formula	space group	theory	volume per atom [Å^3/atom]	experimental value
strontium titanium trioxide	P4mm	PBE+U	12	SrTiO3 (Pm-3m): volume = 11.91 Å³/atom (diffraction)